DFT results

## Mg2SnGeO4 (space group No. 8)
PBEsol results
volume: 12.8 Å³ per atom

## Ti2GaSeS2 (space group C2)
PBEsol results
volume: 16.2 Å³ per atom

## beryllium gold oxide (BeAu4O6) (space group No. 166)
MACE-MPA-0 (machine-learned potential) results
energy of formation: -0.45 eV per atom

## WZrS3Se (space group P3m1), +2.4% biaxial strain in the (0001) plane
r²SCAN+D3(BJ) results
energy relative to the unstrained cell: 16.60 meV/atom
mean in-plane stress, positive in tension: 5.207 GPa

## BaCaC2O6 (space group R-3m)
MACE-MPA-0 (machine-learned potential) results
remark: without LO-TO splitting
top optical phonon: 1425 cm⁻¹
observed: BaCaC2O6 (P21/m): highest zone-centre phonon 1511 cm⁻¹ (295 K, Raman scattering)

## SnSi2Ge3 (space group No. 44), [001] axis strained uniaxially by -0.5%
GFN1-xTB (tight binding) results
energy relative to the unstrained cell: 0.122 meV/atom
uniaxial stress, positive in tension: -0.305 GPa

## LaOBiS2, 2D form, biaxially strained in plane by +1.6%
RPBE results
calculated smallest direct gap: 0.968 eV

## Ba2ZrRuO6 (space group Fm-3m)
SevenNet-0 (machine-learned potential) results
shear modulus (Hill average): 69.62 GPa
Young's modulus (Hill average): 182.0 GPa
Poisson's ratio (Hill average): 0.307
longitudinal speed of sound in a polycrystal: 6.190 km/s
transverse speed of sound in a polycrystal: 3.266 km/s
elastic Debye temperature: 447.6 K